crystal; symmetry; theory; volume [Å³ per atom]; lab value
orthorhombic LaMnPt; No. 62; r2SCAN; 22.2; -
orthorhombic SrCaPb; No. 62; r2SCAN; 35.7; volume = 35.84 Å³/atom (diffraction)
Cs2SbF5; Cmcm; r2SCAN+rVV10; 20.4; -
cubic GdMgCu2; No. 225; PBE; 18.8; -